Computed values

In the lab, Sr3GeO (Pnma) shows a volume of 25.73 Å³/atom (diffraction). With r²SCAN, we obtain for Sr₃GeO (space group Pnma, orthorhombic) a volume of 25.8 Å³ per atom.
With r2SCAN+SOC, we obtain for SrPdGa₄ (space group Cmcm, orthorhombic) a volume of 19.6 Å³ per atom.
Calculations on CsUAuSe3 (space group Cmcm) with MACE-MPA-0 (machine-learned potential) yield a volume of 31.3 Å³ per atom.
With GGA-PBEsol, we obtain for Bi₄Y₃InO₁₂ (space group P1, triclinic) a volume of 14.8 Å³ per atom.
With vdW-DF3-opt1, we obtain for CsSr₂SbO₅ (space group Immm, orthorhombic) a volume of 16.4 Å³ per atom.
Calculations on Ta₃W₂Mo₃ (space group Immm, orthorhombic) with PET-OMAD-S (machine-learned potential) yield a volume of 16.2 Å³ per atom.
Calculations on CsYLuBr₇ (space group Amm2, orthorhombic) with PET-OMat-S (machine-learned potential) yield a volume of 36.3 Å³ per atom.
As measured, ZrSe3 (P21/m) has a volume of 23.74 Å³/atom (diffraction). Calculations on ZrSe3 (space group P21/m) with HSE06+D3 yield a volume of 24.2 Å³ per atom.
With MEAM (force field), we obtain for Fe8Co6MnNi (space group Fmmm) a volume of 11.7 Å³ per atom.
Calculations on Sn₂Ge₄Te₃S₃ (space group Pm, monoclinic) with MACE-MPA-0 (machine-learned potential) (remark: doubtful: it relaxed to a cell whose proportions differ from the given one's by over 8%) yield a volume of 27.9 Å³ per atom.
With GGA-PBEsol, we obtain for ordered W₀.₅Mo₀.₅Ge₂ (space group P4/mmm, tetragonal) a volume of 14.9 Å³ per atom.
Calculations on Ni₂BiSbAs₂ (space group P2₁, monoclinic) with PET-OMat-S (machine-learned potential) yield a volume of 19.0 Å³ per atom.
With r²SCAN, we obtain for PdPt3Si4 (space group Pm) a volume of 15.0 Å³ per atom.
With r²SCAN, we obtain for Sr4Pd2LiCuAs4 (space group Imm2) a volume of 23.4 Å³ per atom.
With r2SCAN+rVV10+SOC, we obtain for Y₂Sc₂CSb₂ (space group I4/mmm, tetragonal) a volume of 22.4 Å³ per atom.
With rev-vdW-DF2, we obtain for SnWMoSe₃S₃ (space group Cm, monoclinic) a volume of 21.4 Å³ per atom.
With GGA-PBEsol, we obtain for FeAsP (space group P2/m, monoclinic) a volume of 13.5 Å³ per atom.
Calculations on velikite (Cu₂HgSnS₄) with optB88-vdW yield a volume of 22.4 Å³ per atom.
Calculations on UBiTe (space group P4/nmm) with GGA-PBEsol yield a volume of 28.1 Å³ per atom.
Calculations on Pd2Au3CuSn6 (space group C2/m) with r²SCAN yield a volume of 21.1 Å³ per atom.
With rev-vdW-DF2, we obtain for Re₂VSe₅Te (space group Cm, monoclinic) a volume of 21.1 Å³ per atom.
Experiment gives Ta2Te3 (C2/m) a volume of 25.83 Å³/atom (diffraction). Calculations on Ta₂Te₃ (space group C2/m, monoclinic) with r2SCAN+D3(BJ) yield a volume of 26.3 Å³ per atom.
Calculations on Ti₄CO₅ (space group C2/m, monoclinic) with GGA-PBEsol yield a volume of 10.7 Å³ per atom.
With GGA-PBEsol, we obtain for Tl₂MnGeCl₆ (space group R3̄, rhombohedral) (remark: not the ground state) a volume of 25.4 Å³ per atom.
Calculations on Ir2Ni3 (space group R-3m) with GGA-PBEsol yield a volume of 12.1 Å³ per atom.
Calculations on Fe₃Al₄ (space group C2/m, monoclinic) with PET-OMat-S (machine-learned potential) yield a volume of 13.5 Å³ per atom.
With r²SCAN, we obtain for Sr₂CaLaTe₄ (space group P2/m, monoclinic) a volume of 35.3 Å³ per atom.
With GGA-PBEsol, we obtain for CuZrP₂ (space group P4/nmm, tetragonal) a volume of 14.6 Å³ per atom.
With MACE-MPA-0 (machine-learned potential), we obtain for Ba2CuAu3P8 (space group C2) a volume of 23.1 Å³ per atom.
With PET-MAD-S 1.6+D3(BJ) (machine-learned potential), we obtain for CsGeSb (space group Cmc21) a volume of 35.4 Å³ per atom.
With r²SCAN, we obtain for BaIrS₂ (space group Cmcm, orthorhombic) a volume of 24.9 Å³ per atom.
With vdW-DF2, we obtain for Pt₁₂Sn₃Pb (space group Im3̄m, cubic) a volume of 18.9 Å³ per atom.